Computed values

formula, symmetry, case, method, remark, result, lab value
CaC2-type cerium dicarbide, -, -, OFR2, -, magnetic moment per atom 0.00 μB per atom, -
bixbyite scandium oxide, -, -, PBEsol, -, mean atomic volume 11.7 Å^3/atom, volume 11.92 Å³/atom (diffraction)
alpha-Ta2C, P-3m1, -, revTPSS, -, formation energy per atom -0.68 eV/atom, formation enthalpy -47.2 kcal/mol (298 K)
Cs2HgSe2, Pbam, -, PBE0, -, unit-cell edge length a 8.384 angstrom; b-axis lattice constant 10.568 angstrom; c-axis length 4.819 angstrom, "a = 8.185, b = 10.33, c = 4.711 Å (single crystal, 100 K, single-crystal X-ray diffraction, on the paper's own axes)"
Heusler AlVMn2, "Fm-3m, No. 225", -, LDA, -, formation energy per atom -0.26 eV/atom, -
calcium metagermanate perovskite, "Pnma, No. 62", -, "PET-OMAD, Reuss's bound at 300 K, on a structure that the potential relaxed and DFT didn't", -, bulk modulus K 173 GPa, "bulk modulus 194 GPa (orthorhombic perovskite, single crystal, high-pressure single-crystal X-ray diffraction)"
L21 AlZrNi2, -, -, rVV10, -, spin moment per Ni atom 0.00 μB, -
HgCr2Se4, Fd-3m, -, r2SCAN+D4, -, formation energy per atom -0.72 eV/atom, -
SiS2-type beryllium bromide, -, -, "BEEF-vdW, with its ensemble's spread", -, formation energy per atom -1.03 eV/atom, formation enthalpy -356 kJ/mol (298 K)
indium(I) bromide, "Cmcm, No. 63", -, PBEsol, -, formation energy per atom -0.62 eV/atom, formation enthalpy -175.3 kJ/mol (298.15 K)
manganese metasilicate clinopyroxene, -, -, r2SCAN+D4, -, stiffness matrix element C33 119 GPa; stiffness matrix element C44 55.5 GPa; stiffness matrix element C66 54.4 GPa, -
cubic cadmium selenide, "F-43m, No. 216", -, PBE0, -, calculated direct band gap 2.08 eV, "band gap 1.7 eV (zincblende, 300 K)"
BiCu3S3, P212121, -, optB86b-vdW, -, mean atomic volume 18.6 Å^3/atom, volume 19.26 Å³/atom (diffraction)
orthorhombic cesium lead bromide, -, -, PBEsol, -, stiffness matrix element C33 19.8 GPa; stiffness matrix element C44 5.2 GPa; stiffness matrix element C66 6.5 GPa, -
uranium dioxide, "Fm-3m, No. 225", -, r2SCANh, -, formation energy per atom -3.89 eV/atom, formation enthalpy -270 kcal/mol (fluorite)
BaB6, Pm-3m, -, r2SCAN, -, mean atomic volume 11.2 Å^3/atom, volume 11.11 Å³/atom (diffraction)
half-Heusler CoHfSb, -, -, r2SCAN, -, stiffness matrix element C33 301 GPa; stiffness matrix element C44 80.5 GPa; stiffness matrix element C66 80.5 GPa, -
Pt3Li2B, "P4_332, No. 212", -, rVV10, -, mean atomic volume 13.7 Å^3/atom, volume 12.84 Å³/atom (diffraction)
geversite (platinum diantimonide), -, -, HSEsol, -, formation energy per atom -0.64 eV/atom, "formation enthalpy -161 kJ/mol (at 298 K, by direct synthesis calorimetry)"
BaLa2ZnO5, I4/mcm, -, LDA, -, mean atomic volume 14.5 Å^3/atom, volume 15.37 Å³/atom (diffraction)
cubic vanadium nitride, -, -, OFR2, -, mean atomic volume 8.6 Å^3/atom, "volume 8.82 Å³/atom (293 K, diffraction)"
alpha-cadmium phosphide, "P4_2/nmc, No. 137", -, r2SCAN+D4, -, mean atomic volume 23.5 Å^3/atom, Cd3P2 (Pn-3m): volume 22.25 Å³/atom (diffraction)
Ba2TbNbO6, I4/m, -, r2SCANh, "of the electrons alone, at long wavelengths", real part of the refractive index 2.07; optical anisotropy Δn 0.0124, -
Pd2Al, Pnma, -, "PET-OMat (a learned potential that was trained on PBE), at its own relaxed structure and not DFT's", -, formation energy per atom -0.83 eV/atom, -
double perovskite NbInCa2O6, -, -, r2SCAN+D4, -, calculated bandgap energy 4.06 eV, -
chalcopyrite AgGaS2, I-42d, -, vdW-DF2, -, mean atomic volume 24.1 Å^3/atom, volume 21.30 Å³/atom (diffraction)
KLuW2O8, C2/c, -, rev-vdW-DF2, without LO-TO splitting, highest Γ-point phonon frequency 913 cm⁻¹, -
potassium nonahydridorhenate, "P-62m, No. 189", -, vdW-DF2, -, formation energy per atom -0.28 eV/atom, -
Ru4CeSb12, "Im-3, No. 204", -, r2SCAN, -, formation energy per atom -0.40 eV/atom, -
Bi2Sr2O5, "Pnma, No. 62", r²SCAN-relaxed geometry, DD-r2SCANH with spin-orbit coupling, -, calculated direct band gap 4.11 eV, -
α-bismuth triborate, "C2, No. 5", -, rev-vdW-DF2, -, bulk modulus K 47 GPa, bulk modulus 38 GPa (high-pressure powder XRD)
LaSbS2Br2, P21/c, -, HSE06+D3, -, mean atomic volume 26.7 Å^3/atom, volume 28.48 Å³/atom (diffraction)